crystal	symmetry	system	functional	calculated bandgap energy [eV]	measured
scheelite-type ScVO4	I4_1/a	+1.5% equibiaxial strain in (001), other strain components zero	HSE06	4.08	unstrained ScVO4 (I41/amd): optical gap = 3.49 eV (77 K, lowest band of the luminescence excitation spectrum)
HfZrTi2As2	I4mm	at 2.5 GPa	LDA	0.00	-
tetragonal SbSeO	I4/mmm	fixed SbSO cell	r²SCAN+D3(BJ)-ATM	0.00	-
L11 AuCu	-	-	HSE06	0.00	-
tetragonal PtPdPb4	P4/mmm	-	HSE06	0.00	-
Ni2GeO4	Fd-3m	+2% biaxial strain in the (001) plane, other dimensions held	HSE06	3.57	-
hexagonal Nb2Ni	P6_3/mmc	-	SCAN+rVV10	0.00	-
LaIr	R-3m	-	HSEsol	0.00	-
antiperovskite La3InO	Pm-3m	ε = +2.25% along [110], all other strain components zero	GGA-PBEsol	0.00	unstrained La3InO (perovskite, Pm-3m): band gap = 0 eV (a metal, no gap)
hexagonal Y3CuSnS7	P6_3	+3% equibiaxial strain in (0001), other strain components zero	LDA	1.54	-
V5Si	Cmmm	at 4.5 GPa	r²SCAN	0.00	-
trigonal CdHgZn6Se8	P3m1	-	DD-r²SCANH	1.53	-